compound	symmetry	case	lab value	functional	average volume per atom [Å^3/atom]
trigonal Pt₃SeS₃Te₂	P3m1, no. 156	-1.2% biaxial strain parallel to (0001)	-	HSE06+D3(BJ)	19
orthorhombic Ti₅Te	Cmmm, no. 65	-	-	PBEsol	17
trigonal Cd₅HgSe₆	P3m1, no. 156	-	-	Stillinger-Weber (force field)	28
SnO2	I-4	-	SnO2 (P42/mnm): volume 11.91 Å³/atom (diffraction)	PBEsol	23
tetragonal SnGeO₂	P4/nmm, no. 129	-1% [100] uniaxial strain	-	rVV10	17
monoclinic Sb₂S₂Te	C2/m, no. 12	-	-	optB86b-vdW	27
monoclinic lead metaniobate (PbNb₂O₆)	C2/m, no. 12	+1.5% biaxial strain parallel to (001)	unstrained PbNb2O6 (R3m): volume 13.62 Å³/atom (diffraction)	r²SCAN+rVV10	15
tetragonal Nb₅Fe	P4/mmm, no. 123	+0.8% biaxial strain parallel to (001)	-	r²SCAN	17
orthorhombic Zr₂NiAl	Pmm2, no. 25	-	-	PET-OMat-S (machine-learned potential)	18
tetragonal NbIrCo₂	P4/mmm, no. 123	-	-	HSE06	13
orthorhombic ScInO₃	Pna2₁, no. 33	-	-	r²SCAN+D3(BJ)-ATM	12
hexagonal NaGeP	P6₃mc, no. 186	-	-	r²SCAN	21